Computed values

## La2Rh4Ga3Al [P-4m2]
r2SCAN results
C11: 175 GPa
C12: 92.0 GPa
C13: 103 GPa
C33: 174 GPa
C44: 31.3 GPa
C66: 33.9 GPa

## Ca3Rh2Ga4 [C2/m, no. 12]
r2SCAN results
Im ε_inter at ħω = 0.5 eV: 82
Im ε_inter at ħω = 0.75 eV: 50
Im ε_inter at ħω = 1 eV: 31
Im ε_inter at ħω = 1.25 eV: 21
Im ε_inter at ħω = 1.5 eV: 14
Im ε_inter at ħω = 2 eV: 13

## LiNbO3-type PbNiO3
r2SCAN+U results
hole effective mass in the ab plane: 5.0 m_0
hole effective mass along c: 3.2 m_0

## RbZr2(PO4)3 [R-3c]
r2SCAN results
bulk modulus B: 123 GPa

## C4H5AgN4O3 [P21, no. 4]
r2SCAN+rVV10 shifted to the HSE06 gap results
refractive index at 589 nm nearly normal to the bc plane: 1.66
refractive index at 589 nm at 6° to the c axis: 1.94
nb(589 nm): 2.06

## C19H16N2O2S [P-1]
r2SCAN results
r²SCAN bandgap excluding SOC: 2.15 eV

## CaRu2Sb2 [I4/mmm]
r2SCAN results
optical dielectric constant (real part, 633 nm): 4.7
Im(ε) at 633 nm: 17

## C10H9ClO2 [P-1, no. 2]
r2SCAN+rVV10 results
atomic volume: 9.7 Å³ per atom
measured: volume 10.59 Å³/atom (296 K, diffraction)

## CaH4P2O8 [P-1]
r2SCAN results
mh* at 5° from [111]: 3.2 m_0
m* of holes at 12° from the a-axis: 17 m_0

## TaCoRuIn [F-43m, no. 216]
r2SCAN results
unscreened plasma frequency: 2.87 eV
rms Fermi velocity ⟨v_F²⟩^(1/2): 3.57 ×10⁵ m/s
product of electrical resistivity ρ and carrier mean free path λ: 23.4 ×10⁻¹⁶ Ω m²

## V2Ni9Si [P4/mmm, no. 123]
r2SCAN results
magnetic moment per atom: 0.00 Bohr magnetons per atom

## Ba2LaAlTe5 [Cmc21, no. 36]
r2SCAN+rVV10 results
5p-projected electron count per Ba site in the occupied bands: 6.0
band center ε_5p − E_VBM of occupied Ba states: -12.86 eV
5d-projected electron count per La site in the occupied bands: 1.9
4f-projected electron count per La site in the occupied bands: 0.2
band center ε_4f − E_VBM of occupied La states: -0.94 eV
3p-projected electron count per Al site in the occupied bands: 1.9